Calculated properties

ordered Hf0.5Ti0.5O2 (space group Pc), under uniaxial strain of -1.5% in the [001] direction by DFT-HSE06 → theoretical bandgap 4.9 eV [measured: Hf0.5Ti0.5O2 (orthorhombic, Pbcn): optical gap = 3.42 eV (film, as deposited, indirect allowed transition, XPS Hf:Ti 0.48:0.52, optical absorption)]
Ga2NP (space group P3m1), P3m1 atomic arrangement with 50% mixed pairs by DFT-PBE → lattice constant a 3.552 Å, c-axis lattice parameter 11.82 Å, ρ_calc 4.744 g/cm^3, average nearest-neighbour interatomic distance 2.089 Å
Ru2CoPtAl4 (space group Cmmm) by r2SCAN+rVV10 → theoretical bandgap 0.0 eV
CuZnS2 (space group C2/m) by PW91 (remark: without LO-TO splitting) → maximum zone-center phonon frequency (no LO-TO splitting) 326 1/cm
paraelectric antimony sulfide iodide (space group Pnma) by r2SCAN+D3(BJ) → volume per atom 30 Å3/atom [measured: volume = 29.49 Å³/atom (diffraction)]
WMoRu6 (space group P-6m2), +1% biaxial strain in the (0001) plane by PET-OMat-S (machine-learned potential) → volume per atom 14 Å3/atom
ZrV3C4 (space group R-3m), fixed ZrNb3C4 cell by DFT-r2SCAN → electronic density of states near the Fermi level (within about 0.2 eV) 0.628 states/eV per atom
MgGeCS (space group Pmm2) by DFT-PBEsol → Hill-averaged shear modulus GH 41.36 GPa, Young's modulus (Voigt–Reuss–Hill average) 108.2 GPa, ν (Hill average) 0.308, longitudinal sound velocity vl (polycrystalline) 6.526 km/s, shear sound speed (polycrystalline) 3.439 km/s